Calculated properties

crystal	space group	system	method	remark	result	expt.
Ru3RhCo2Al6	Cmmm	-	LAK	-	average DOS within approximately ±0.4 eV of the Fermi level 0.437 states/eV per atom	-
α-Bi (11-20)	-	film thickness 9.2 Å	MACE-MPA-0 (machine-learned potential)	-	E_surf 0.26 J m⁻²	Bi (phase not stated): mean surface energy 0.55 J/m² (523 K)
TiMoSe4	P-6m2	Nb dopant on a Ti site (NbTi), 25% Nb-doped	GFN1-xTB (tight binding)	doubtful: it relaxed to a cell whose proportions differ from the given one's by over 8%	average DOS within approximately ±0.4 eV of the Fermi level 0.580 states/eV per atom	-
GeSi5N8	Pm	-	DFT (PBE)	-	unit-cell parameter a 7.721 Å; length of lattice vector b 2.957 Å; lattice parameter c 7.745 Å	-
Ga3SeS2	-	nanosheet	PBE+D3(BJ)	-	ionisation energy 5.94 eV	-
AlCu	R-3m	neutral Cu-on-Al antisite (CuAl), periodic cell with 32 atoms	DFT (PBE)	-	average DOS within approximately ±0.4 eV of the Fermi level 0.328 states/eV per atom	-
Y3Sc3FeSb2	Amm2	-	PET-OMat-S (machine-learned potential)	-	heat of formation -0.59 eV per atom	-
AlBN2 (11-20)	P3m1	film thickness 8.6 Å	TPSS	-	CBM depth below vacuum 2.18 eV	-
C	Fmmm	-	r²SCAN+rVV10	-	mean atomic volume 8.8 Å³ per atom	volume 8.74 Å³/atom (diffraction)
WMoO6	Pm	nanosheet, 1 layer thick	optB86b-vdW	-	computed minimum direct band gap 2.171 eV	-
Tl3Al3P3Sb2As	P31m	-	DFT (PBEsol)	-	ΔH_mix relative to TlAlPAs (P3m1) and TlAlPSb (P3m1) -3.363 meV/atom	-
CaC2 (001)	I4/mmm	film thickness 15.8 Å	rVV10	-	CBM depth below vacuum 4.72 eV	-
CoAl5 (001)	P2/m	film thickness 19.4 Å	DFT (PBE)	-	average DOS within approximately ±0.2 eV of the Fermi level 0.491 states/eV per atom	-
CaCl2	-	(001)-oriented film, about 10 Å thick, with magnesium in place of the outermost calcium	HSE06@PBE	-	computed minimum direct band gap 6.420 eV	-
Ga6Te2SSe3	-	nanosheet	PBEsol+D3	doubtful	ionisation energy 5.50 eV	-
Mg3ZnS4	P-43m	-	r2SCAN meta-GGA	-	heat of formation -1.48 eV per atom	-